Benchmark for ZrCuSiAs-type LaZnAsO

Lattice constant c
- calculated, HSE06: 9.127 Å
- calculated, r2SCAN: 9.108 Å
- expt.: 9.07 Å (single crystal, single-crystal X-ray diffraction)
- expt.: 9.078 Å (powder, X-ray diffraction)

Band gap
- calculated, evGW0: 1.77 eV
- calculated, GW (G0W0@r2SCAN): 1.61 eV
- calculated, r2SCAN: 0.88 eV
- calculated, LDA+U: 0.41 eV
- calculated, HSE06: 1.31 eV
- calculated, PBEsol: 0.45 eV
- calculated, DD-PBE0: 1.19 eV
- calculated, vdW-DF-C09: 0.65 eV
- calculated, LDA: 0.41 eV
- calculated, DD-r2SCANH: 1.42 eV
- calculated, r2SCAN+rVV10: 0.84 eV
- calculated, TASK: 1.40 eV
- calculated, DD-r2SCANH with spin-orbit coupling: 1.36 eV
- calculated, G0W0 with spin-orbit coupling: 1.51 eV
- expt.: 1.5 eV (optical gap, direct allowed; weak absorption tail below 3 eV, assigned with bulk data and calculations, optical absorption)

Lattice constant a
- calculated, HSE06: 4.095 Å
- calculated, r2SCAN: 4.09 Å
- expt.: 4.103 Å (powder, X-ray diffraction)
- expt.: 4.1 Å
- expt.: 4.096 Å (single crystal, single-crystal X-ray diffraction)